DFT results

Q: What does HSE give for tetragonal ordered Rb₀.₅Na₀.₅AlSi (P4mm) (remark: doubtful: it includes the strain energy of another functional's geometry)?
A: The formation energy is -0.08 eV/atom.

Task: estimate the BEEF-vdW result for monoclinic Ni₅PtCu₄Ga₂ (C2/m).
Answer: theoretical band gap 0.00 eV

Task: estimate the r²SCAN result for tetragonal AgAlTe₂ (I4̄2d) ((110)-plane biaxial strain: +0.8%).
Answer: theoretical smallest direct gap 1.655 eV
When unstrained AgAlTe2 (I-42d) is measured, the band gap is 2.3 eV.

Q: What does MACE-MPA-0 (machine-learned potential) give for Pt2Au3 (R-3m) (-1% biaxial strain in the (0001) plane)?
A: The energy relative to the unstrained cell is 2.754 meV/atom and the mean in-plane stress, positive in tension is -2.706 GPa.

Task: estimate the WC result for tetragonal ordered Ta₀.₂₅Nb₀.₇₅C (I4/mmm).
Answer: density of states within about 0.4 eV of the Fermi level 0.358 states/eV per atom

Task: estimate the PBEsol+DMFT result for tetragonal ZrTi₂CuO (I4/mcm).
Answer: largest lasting moment of a d shell in the paramagnet 0.290 μB, largest instantaneous moment of a d shell 1.625 μB and mass enhancement of the quasiparticles 1.281

Q: What does PET-OMat-S (machine-learned potential) give for weberite-type La₃TaO₇ (Cmcm) (under uniaxial strain of +1% in the [100] direction, other dimensions fixed)?
A: The energy relative to the unstrained cell is 1.101 meV/atom and the uniaxial stress, positive in tension is 2.301 GPa.

Q: What does HSE give for In3Al2P3As2 (Imm2) (-1% biaxial strain in the (001) plane)?
A: The theoretical smallest direct gap is 1.607 eV, the energy relative to the unstrained cell is 1.638 meV/atom and the mean in-plane stress, positive in tension is -1.082 GPa.